Computed values

[PET-OMat-S (machine-learned potential)] tetragonal Ba2AsVO6 [P4/mmm]: volume per atom = 13 Å^3/atom
[DFT-PBE] SrNbO3 [Imma]: volume per atom = 13 Å^3/atom [experiment: SrNbO3 (Pnma): volume = 13.07 Å³/atom (diffraction)]
[EAM (force field)] tetragonal W2CuAl5 [P4/mmm], +1.6% [100] uniaxial strain: volume per atom = 16 Å^3/atom
[MACE-MPA-0 (machine-learned potential)] orthorhombic TiP2S6 [Fdd2]: volume per atom = 27 Å^3/atom [experiment: volume = 24.13 Å³/atom (diffraction)]
[MACE-MPA-0 (machine-learned potential)] tetragonal La2RuAlO6 [P4/mmm], at a pressure of 5 GPa: volume per atom = 12 Å^3/atom
[MACE-MPA-0 (machine-learned potential)] monoclinic Ga5AlN4P2 [Cm], (001)-plane biaxial strain: -2%: volume per atom = 14 Å^3/atom
[PET-OMat-S (machine-learned potential)] V2Se5 [I4/mmm], at 4 GPa: volume per atom = 32 Å^3/atom
[bond-order (force field)] monoclinic Cd3SeTe2 [C2], (001)-plane biaxial strain: +1.5% (remark: doubtful: it relaxed to a cell whose proportions differ from the given one's by over 8%): volume per atom = 29 Å^3/atom